DFT results

- CaAu5In [I-4m2]: r²SCAN bulk modulus 106 GPa
- CaAgZn2Ga2 [P-3m1]: r²SCAN bulk modulus 64 GPa
- Ca<sub>3</sub>Pd<sub>4</sub>Si<sub>2</sub> [C2/m]: r²SCAN bulk modulus 80 GPa
- Rb<sub>6</sub>Si<sub>10</sub>O<sub>23</sub> [Amm2]: r²SCAN bulk modulus 40 GPa
- Y2In3Al3 [Pmmm]: r²SCAN bulk modulus 68 GPa
- AgAuF4 [C2/c]: r2SCAN+rVV10 bulk modulus 44 GPa
- Mg<sub>3</sub>PdAl<sub>3</sub>Ge<sub>2</sub> [P-62m]: r²SCAN bulk modulus 84 GPa
- HfMnGe [P4/nmm]: r²SCAN bulk modulus 81 GPa
- La<sub>2</sub>Ni<sub>4</sub>AlGe<sub>3</sub> [P-4m2]: r²SCAN bulk modulus 118 GPa
- Sr<sub>2</sub>Pd<sub>3</sub>ZnSi<sub>4</sub> [P-4m2]: r²SCAN bulk modulus 98 GPa
- Sr2BiF2 [I4/mmm]: r²SCAN bulk modulus 46 GPa
- ω-WB<sub>2</sub>: r²SCAN bulk modulus 337 GPa; vs measured: bulk modulus 349 GPa (powder, ultrasonic)
- Hf5Co4Rh [P4/mmm]: r²SCAN bulk modulus 159 GPa
- Cu<sub>2</sub>Au<sub>3</sub>Zn<sub>2</sub> [C2/m]: r²SCAN bulk modulus 134 GPa
- LaY<sub>2</sub>Ir<sub>2</sub>PtZn<sub>3</sub> [Amm2]: r²SCAN bulk modulus 110 GPa
- Sc<sub>8</sub>CSe<sub>4</sub>S<sub>3</sub> [R-3m]: r²SCAN bulk modulus 100 GPa
- CaAg<sub>3</sub>Al<sub>2</sub> [P6/mmm]: r²SCAN bulk modulus 81 GPa
- Bi<sub>6</sub>ZnO<sub>4</sub>(AsO<sub>4</sub>)<sub>4</sub> [P1]: r²SCAN bulk modulus 58 GPa
- ordered CdSe<sub>0.25</sub>S<sub>0.75</sub> [Pmn2<sub>1</sub>]: r2SCAN+rVV10 bulk modulus 60 GPa
- Cu<sub>4</sub>HfS<sub>4</sub> [I-42m]: r²SCAN bulk modulus 80 GPa
- Sr<sub>2</sub>V<sub>3</sub>O<sub>8</sub>(OH) [P2<sub>1</sub>/m]: r2SCAN+U bulk modulus 90 GPa
- BaAl<sub>2</sub>P<sub>2</sub> [P2<sub>1</sub>/m]: r²SCAN bulk modulus 54 GPa
- ordered YCu<sub>2</sub>In<sub>0.5</sub>Ga<sub>1.5</sub> [P-4m2]: r²SCAN bulk modulus 100 GPa
- TaNb<sub>2</sub>B<sub>6</sub> [P6/mmm]: r²SCAN bulk modulus 303 GPa
- Sc2RuZnC [P4/mmm]: r²SCAN bulk modulus 138 GPa
- Sr2NiHfS5 [Cmc21]: r²SCAN bulk modulus 52 GPa
- LiCrP<sub>2</sub>S<sub>6</sub> [C2/c]: r2SCAN+rVV10 bulk modulus 26 GPa
- Ru<sub>3</sub>AuAl<sub>4</sub> [Pmmm]: r²SCAN bulk modulus 203 GPa
- Mo<sub>8</sub>Fe [I4/mmm]: r²SCAN bulk modulus 254 GPa
- Pr2Fe2O3Se2 [I4/mmm]: r²SCAN bulk modulus 89 GPa
- TiNbB4 [Immm]: r²SCAN bulk modulus 280 GPa
- AuPS<sub>2</sub> [Cm]: r2SCAN+rVV10 bulk modulus 36 GPa